Computed values

DFT (LDA) gives trigonal Ag-Cu-Sn compound Ag$_2$CuSn (No. 156) (2.5 GPa) an atomic volume of 16.7 Å³/atom.
hybrid DFT (HSE06) predicts that B2PN (P-4m2) (-2.4% biaxial strain in the (001) plane) has a calculated minimum direct band gap of 1.392 eV.
DFT (LDA) gives In2GaP3 (I-4m2) a calculated band gap E$_g$ of 0.79 eV.
HSE06@PBE predicts that cubic NbPbBaKO$_6$ (No. 216) has a calculated band gap E$_g$ of 3.16 eV.
DFT (PBE) predicts that orthorhombic W-Re compound WRe (No. 65) ((100) in-plane biaxial strain of -1%) (remark: without LO-TO splitting) has a highest-frequency Γ mode without LO–TO splitting of 205 1/cm.
DFT (PBEsol) gives monoclinic lanthanum yttrium oxide La$_3$YO$_6$ (No. 8) ((001) in-plane biaxial strain of +2%) an electron band mass of 1.26 mₑ.
Measurements on AlN (P63mc) find a density of 3.3 g/cm³ (ceramic, 99% purity). DFT (PBE) gives hexagonal aluminum nitride AlN (No. 194) a D$_{calc}$ of 3.952 g/cm³, an average nearest-neighbor distance ⟨d$_{NN}$⟩ of 2.051 Å, a unit-cell parameter a of 2.855 Å, a lattice parameter c of 4.881 Å and a shortest interatomic distance involving Al of 2.051 Å.
AM05 gives trigonal Mn$_2$NCl (No. 156) a net magnetic moment μ of 0.70 Bohr magnetons per atom.
DFT (LDA) predicts that rhombohedral yttrium scandium indium oxide YScIn$_2$O$_6$ (No. 146) has a hole effective mass m$_h$* harmonically averaged over directions of 1.498 mₑ.
Experiment gives Cu (Fm-3m) a shear modulus of 44 GPa (fcc), a Young's modulus of 129.8 GPa (fcc), a C11 of 169 GPa (cubic, single crystal, 298 K, adiabatic) and a C12 of 122 GPa. rev-vdW-DF2 predicts that cubic Cu (No. 225) has an electronic density of states near the Fermi level (within about 0.2 eV) of 0.304 states/eV per atom, a mean Fermi velocity ⟨v$_F$⟩ of 10.88 10⁵ m/s, an arithmetic mean of the Voigt and Reuss shear moduli of 52.14 GPa, an E$_{VRH}$ of 140.1 GPa, an elastic constant C$_{11}$ of 185.5 GPa and an elastic constant C$_{12}$ of 130.3 GPa.
When TiFe2 (P63/mmc) is measured, the volume is 13.00 Å³/atom (diffraction). DFT (PBE) predicts that C14 Laves phase TiFe2 (P63/mmc) (remark: doubtful) has an atomic volume of 12.7 Å³/atom.
SevenNet-l3i5 (machine-learned potential) predicts that orthorhombic Ti-Nb-Ga compound TiNbGa$_2$ (No. 47) ((001) in-plane biaxial strain of -1.5%) (remark: without LO-TO splitting) has a highest-frequency Γ mode without LO–TO splitting of 272 1/cm.